DFT results

DFT (r2SCAN) run on IrRbS2 (space group No. 164) finished: formation energy = -0.84 eV per atom
PBEsol+U run on TbSF (space group P4/nmm) finished: volume = 16.1 Å³ per atom; vs measured: volume = 16.55 Å³/atom (diffraction)
DFT (PBEsol) run on CaBi2SnO6 (space group R3) finished: lowest optical phonon at the zone centre (negative if imaginary) = 76.97 cm⁻¹, mean electronic relative permittivity = 5.656, long-wavelength refractive index (mean over directions) = 2.378, birefringence (extraordinary less ordinary index) = -0.078
DFT (LDA) run on Br4KRbTl2 (space group No. 10) finished: elastic Debye temperature = 132.6 K
DFT (PBEsol) run on bcc W, under uniaxial strain of +1% in the [111] direction finished: resistivity from phonons at 300 K (in the basal plane) = 5.173 μΩ cm, resistivity from phonons at 300 K (along c) = 5.237 μΩ cm, electron-phonon coupling constant λ = 0.300, electrons' mean free path at 300 K = 17.15 nm; vs measured: unstrained W (Im-3m): resistivity = 5.5 μΩ cm (bulk value), electron–phonon coupling constant = 0.28 (empirical, from tunnelling, Tc and specific heat); unstrained W (bcc, Im-3m): resistivity = 5.6 μΩ cm (298 K)
hybrid DFT (HSE06) run on MgZr2C (space group P63/mmc) finished: density of states within about 0.2 eV of the Fermi level = 0.546 states/eV per atom
DFT (PBEsol) run on HRbSe (space group No. 11) finished: formation energy = -0.69 eV per atom
SCAN0 run on CSi (space group No. 44), (001) biaxial strain, ε∥ = +3%, ε⊥ = 0 finished: theoretical band gap = 1.90 eV; vs measured: unstrained CSi (6H): band gap = 3.03 eV (indirect; same value listed for 0 K and room temperature)